Calculated properties

According to DFT-HSE06, LuPO4 (P4/nbm) has a cell volume per atom of 11 A^3/atom. In experiments on LuPO4 (I41/amd), the volume is 11.44 Å³/atom (298 K, diffraction).